According to r2SCAN+rVV10, NaBiHf2O6 [#225] has a theoretical band gap of 1.40 eV.

According to DFT-PBE, a two-dimensional crystal of GeSSe (under an in-plane biaxial strain of +2%) has a strain energy Es of 7.728 meV atom⁻¹ and a mean in-plane 2D stress (positive = tensile) of 1.839 N/m.

At the HSE06@PBE level, LiNbO3-type LiTaO3 shows a theoretical band gap of 5.66 eV. Experimentally, it has a band gap of 4.8 eV (powder, UV-vis diffuse reflectance).

According to DFT-PBE, Ge3Si2C3 [#156] has a ΔHf of 0.43 eV atom⁻¹.

According to WC, YAu2 [#191] (under 3 GPa pressure) has a density of states N(E) averaged over approximately EF ± 0.2 eV of 0.686 states/eV per atom.

At the WC level, Sc2InN3 [#164] (at the lattice parameters of Sc2GaN3) shows an electron band mass of 0.50 m_0.

At the DFT-PBE level, Lu5Cr19C6 [Cmmm] shows a largest single-site spin moment (m_max) of 1.340 μ_B.

At the HSE06@PBE level, AlAsO4 [P3121] (+1.6% uniaxial strain along [0001]) shows a theoretical band gap of 5.67 eV.